## KAgSnF6 (space group F-43m)
PBE+D3(BJ) results
remark: without LO-TO splitting
maximum zone-center phonon frequency (no LO-TO splitting): 512 1/cm

## hexagonal CSiO4 (space group P63)
PBE+D3(BJ) results
theoretical direct gap Eg,dir: 6.190 eV

## monoclinic MgReS4 (space group P2/m)
PBEsol results
ρ: 5.399 g/cc
avg. NN distance rNN: 2.321 Å
unit-cell edge length a: 4.841 Å
cell length b: 3.650 Å
cell parameter along the c axis: 5.897 Å
angle β between the conventional lattice vectors a and c: 90.83 °

## monoclinic GeSiAs2Cl2 (space group C2), biaxially strained by +2.25% in the (001) plane, cell otherwise fixed
HSE06@PBE results
theoretical energy band gap: 1.56 eV

## rhombohedral ScAlO3 (scandium aluminate) (space group R3c), -3.6% strain along the [0001] axis, no transverse cell relaxation
RPBE results
E(ε) − E(0): 10.07 meV atom⁻¹
applied uniaxial stress (σ > 0 for tension): -8.878 GPa

## Zr2SSe3, atomically thin sheet
RPBE results
remark: doubtful
CBM effective mass: 0.44 mₑ

## NaCl-type copper(I) iodide
GFN1-xTB (tight binding) results
theoretical energy band gap: 1.57 eV
measured: CuI (F-43m): band gap = 2.95 eV (298 K)

## HfSnTe3S (space group Pm), +4.5% shear strain between [010] and [100]
optB86b-vdW results
remark: doubtful
electronic density of states near the Fermi level (within about 0.2 eV): 0.224 states/eV per atom

## BN (space group Fmm2), -3.6% biaxial strain in the (010) plane, other dimensions held
rev-vdW-DF2 results
theoretical energy band gap: 3.57 eV
measured: unstrained BN (h-BN, P63/mmc): band gap = 5.97 eV (approximate)

## tetragonal IrO2 (iridium oxide) (space group P42/mnm)
PBEsol results
electronic density of states near the Fermi level (within about 0.2 eV): 0.484 states/eV per atom

## cubic niobium nitride
PBEsol results
compression modulus: 336 GPa
measured: bulk modulus = 292 GPa (single crystal, from measured single-crystal elastic constants)

## zinc-blende aluminum phosphide (space group F-43m), +3% strain along the [001] axis, no transverse cell relaxation
PBEsol results
softest optical mode frequency at q = 0 (negative if unstable): 418.1 1/cm
⟨ε∞⟩: 8.405
directionally averaged long-wavelength refractive index: 2.899
linear birefringence (e-ray index minus o-ray index): 0.029
measured: unstrained AlP (F-43m): electronic permittivity = 7.56; unstrained AlP (zincblende, F-43m): refractive index = 3 (300 K)

## wurtzite cadmium sulfide (space group P63mc)
PBE+D3(BJ) results
mean atomic volume: 25.0 Å³/atom
measured: volume = 25.12 Å³/atom (diffraction)

## cubic Ag3Bi (space group Pm-3m)
PBEsol results
remark: without LO-TO splitting
maximum zone-center phonon frequency (no LO-TO splitting): 127 1/cm

## ScVO2F2 (space group C2/c)
PBE+U results
largest single-site spin moment (m_max): 1.910 μ_B

## tetragonal PbZrO3 (lead zirconate) (space group P4mm), under biaxial strain of -1.5% in the (100) plane
CHGNet 0.3.0 (machine-learned potential) results
E(ε) − E(0): 4.003 meV atom⁻¹
mean biaxial stress (tension positive): -2.854 GPa

## CeLaTe6, atomically thin sheet, in-plane εxx = εyy = +0.5%
PBEsol results
WF: 4.78 eV

## BiAl3O6 (space group R3)
PBE results
compression modulus: 172 GPa

## hexagonal Pd4SiGe (space group P-6m2)
MACE-MPA-0 (machine-learned potential) results
remark: without LO-TO splitting
maximum zone-center phonon frequency (no LO-TO splitting): 265 1/cm

## orthorhombic WC (tungsten carbide) (space group Cmcm), uniaxial strain ε = -3.6% along [100]
RPBE results
electronic density of states near the Fermi level (within about 0.2 eV): 0.400 states/eV per atom
mean magnitude of the group velocity on the Fermi surface: 7.606 10⁵ m/s

## monoclinic Y3Ga2Al3N8 (space group Pm)
HSE06@PBE results
theoretical energy band gap: 2.49 eV

## monoclinic Mn2Cu3 (space group C2/m)
LDA results
magnetic moment per atom: 1.23 μB/atom

## monoclinic Ir2Pt2GeSi3 (space group Pm)
WC results
remark: doubtful: it includes the strain energy of another functional's geometry
E_f: -0.69 eV atom⁻¹

## wurtzite silicon carbide
r²SCAN results
elastic modulus C33: 577.5 GPa
elastic modulus C44: 165.7 GPa
νH: 0.157
empirically estimated Vickers hardness: 30.57 GPa
longitudinal sound velocity vl (polycrystalline): 12.43 km/s
aggregate shear-wave velocity VS: 7.925 km/s
measured: SiC (phase not stated): Poisson's ratio = 0.17 (single crystal), Knoop hardness = 2480 kgf/mm² (single crystal), longitudinal speed of sound = 12000 m/s (ceramic, sintered), transverse speed of sound = 7.6 km/s (macroscopically isotropic)